Computed values

compound; space group; system; theory; remark; result; experimental value
CaRu4Zn2Ge2; I4/mmm; -; DFT-r2SCAN; -; net magnetic moment 0.38 μB/atom; -
disodium metasilicate; Cmc21; -; DFT-r2SCAN; -; electronic permittivity by r2SCAN 2.32; -
CoSi(PO4)2; C2; -; DFT-r2SCAN; -; net magnetic moment 0.00 μB/atom; -
zircon-type PuSiO4; -; -; DFT-r2SCAN; -; "density 7.39 g/cm³; energy above competing phases 44 meV/atom; cohesive energy 6.47 eV/atom"; density 7.366 g/cm³ (α, tetragonal)
LiRhS2; R-3m; -; DFT-r2SCAN; -; "shear modulus 35 GPa; Young's modulus 90 GPa"; -
TlSr2TaO6; P21/c; -; DFT-HSE06; -; calculated least direct gap 4.14 eV; -
Na6Si2O7; P1; -; DFT-HSE06; -; calculated least direct gap 4.81 eV; -
Li2TiVO5; P4/nmm; -; r2SCAN+U; the magnetic order is undecided; "largest atomic moment 0.70 μB; magnetisation 0.00 T; lead of parallel spins over the best other order 0.0 meV per magnetic atom"; -
PaBeGe; P4/nmm; -; DFT-r2SCAN; -; volume 17.7 Å³/atom; -
NbTeCl; R3m; -; r2SCAN+rVV10; -; "density 5.99 g/cm³; energy above competing phases 50 meV/atom; cohesive energy 4.55 eV/atom"; -
chalcopyrite silver gallium ditelluride; -; -; DFT-HSE06; -; volume 30.9 Å³/atom; volume 29.51 Å³/atom (diffraction)
CsLaTe2; R-3m; -; DD-r2SCANH with spin-orbit coupling; -; calculated band gap 2.47 eV; -
NaMn2AsTe; P3m1; -; r2SCAN+rVV10; -; "density 4.65 g/cm³; energy above competing phases 37 meV/atom; cohesive energy 3.36 eV/atom"; -
Ho2MgSi2; P4/mbm; -; DFT-PBE; 4f moments left out; net magnetic moment 0.00 μB/atom; -
caesium dithionate; P63mc; -; DFT-PBE; -; volume 22.6 Å³/atom; volume 20.19 Å³/atom (diffraction)
FeScO3; P63cm; -; r2SCAN+U; -; calculated least direct gap 1.93 eV; -
HgFeI4; I-4; -; r2SCAN+U+rVV10; -; volume 38.9 Å³/atom; -
KTlF4; P2/c; -; DFT-r2SCAN; -; volume 15.4 Å³/atom; -
Sc2Ni; Pnma; -; DFT-r2SCAN; -; "density 4.41 g/cm³; energy above competing phases -10 meV/atom; cohesive energy 4.57 eV/atom; states at Fermi level 1.05 per eV per atom"; -
CeNi4Pb; F-43m; -; DFT-r2SCAN; -; "density 10.71 g/cm³; energy above competing phases 90 meV/atom; cohesive energy 4.45 eV/atom; states at Fermi level 0.67 per eV per atom"; -
Li2AuGa; F-43m; -; the RPA on formation and cohesion (on PBEsol's orbitals); -; "cohesive energy by the RPA 2.69 eV per atom; formation energy by the RPA -0.49 eV per atom"; -
CsLiPbO3; P21/m; -; r2SCAN+rVV10; -; bulk modulus 55 GPa; -
Hg3Br5Cl; Cmc21; -; r2SCAN+rVV10; -; bulk modulus 12 GPa; -
Rb2Pb2O3; I213; -; G₀W₀@HSE06; -; "least direct gap by G0W0 from HSE06 3.43 eV; excess of the least direct gap over the band gap by G0W0 from HSE06 0.03 eV"; -
MgPb5; P-3m1; non-spin-polarized; DFT-r2SCAN; -; volume 29.8 Å³/atom; -
RbKPbO3; C2/c; -; DFT-r2SCAN; -; net magnetic moment 0.00 μB/atom; -
D03 Fe3Ni; -; -; DFT-PBE; -; net magnetic moment 2.16 μB/atom; -
grattarolaite (Fe3O3(PO4)); -; -; r2SCAN+U+rVV10; -; formation energy -1.95 eV/atom; -
LiNi2AlO4; Cmmm; -; DFT-r2SCAN; -; volume 8.6 Å³/atom; -
CuNbO3; C2/m; compare: unasked; DFT-PBE; -; "volume in PBE 14.49 Å³ per atom; formation energy in PBE -1.963 eV per atom"; volume 13.54 Å³/atom (diffraction)
Fr2Cu3O4; R-3m; -; DFT-r2SCAN; the magnetic order is undecided; net magnetic moment 0.33 μB/atom; -
Pd2PbSb; P-6m2; -; DFT-r2SCAN; -; "density 10.59 g/cm³; energy above competing phases 8 meV/atom; cohesive energy 3.76 eV/atom; states at Fermi level 0.40 per eV per atom"; -